Computed values

According to r²SCAN, rhombohedral Al4N3P (R3m) has a density of states N(E) averaged over approximately EF ± 0.2 eV of 0.088 states/eV per atom.
According to GGA-PBEsol, cubic gadolinium indium oxide Gd3InO (Pm-3m) has a density of states N(E) averaged over approximately EF ± 0.2 eV of 1.127 states/eV per atom, a spin polarisation of the electronic states near the Fermi level of -51.71 % and a maximum spin magnetic moment on a single atom of 6.824 μ_B.
According to r²SCAN, tetragonal intermetallic Hf4Nb4Mo (I4/mmm) (uniaxial [100] strain of -2.4%) has a density of states N(E) averaged over approximately EF ± 0.2 eV of 1.430 states/eV per atom, a strain energy of 5.215 meV per atom and a longitudinal stress in uniaxial tension (+) or compression (−) of -3.448 GPa.
According to PBEsol+SOC, cubic intermetallic SnZn3 (Pm-3m) has a density of states N(E) averaged over approximately EF ± 0.2 eV of 0.372 states/eV per atom.
At the GGA-PBEsol level, tetragonal intermetallic V2Pd3 (I4/mmm) (uniaxial [110] strain of +3%) shows a density of states N(E) averaged over approximately EF ± 0.2 eV of 1.001 states/eV per atom, a strain energy of 5.192 meV per atom and a longitudinal stress in uniaxial tension (+) or compression (−) of 4.243 GPa.
According to rev-vdW-DF2, trigonal ordered SnS1.5Te0.5 (P3m1) has a density of states N(E) averaged over approximately EF ± 0.2 eV of 0.262 states/eV per atom.
According to vdW-DF2, orthorhombic lanthanum iron oxide LaFeO3 (Imma) has a density of states N(E) averaged over approximately EF ± 0.2 eV of 0.561 states/eV per atom, a spin polarisation of the electronic states near the Fermi level of -50.90 % and a maximum spin magnetic moment on a single atom of 3.184 μ_B. As measured, LaFeO3 (Pnma) has an ordered moment of 4 μB (for Fe, 290 K, neutron powder diffraction).
According to r²SCAN, orthorhombic intermetallic Mo2RhCu5 (Amm2) has a density of states N(E) averaged over approximately EF ± 0.2 eV of 0.720 states/eV per atom.
At the GGA-PBEsol level, orthorhombic niobium molybdenum nitride Nb3MoN3 (Immm) shows a density of states N(E) averaged over approximately EF ± 0.2 eV of 0.329 states/eV per atom.
According to LDA, InAl3N2Sb2 (Cmm2) has a density of states N(E) averaged over approximately EF ± 0.2 eV of 0.278 states/eV per atom.
According to r²SCAN, orthorhombic intermetallic Pd3Au3In2 (Pmmm) (uniaxial [001] strain of -1%) (remark: doubtful: the k-mesh, or the interpolation on it, may be too coarse) has a density of states N(E) averaged over approximately EF ± 0.2 eV of 0.363 states/eV per atom.
At the GGA-PBEsol level, MoPt (Pmma) (-1% uniaxial strain along [100]) shows a density of states N(E) averaged over approximately EF ± 0.2 eV of 0.736 states/eV per atom, a mean Fermi velocity ⟨vF⟩ of 3.677 10⁵ m/s, a strain energy of 2.447 meV per atom and a longitudinal stress in uniaxial tension (+) or compression (−) of -5.267 GPa.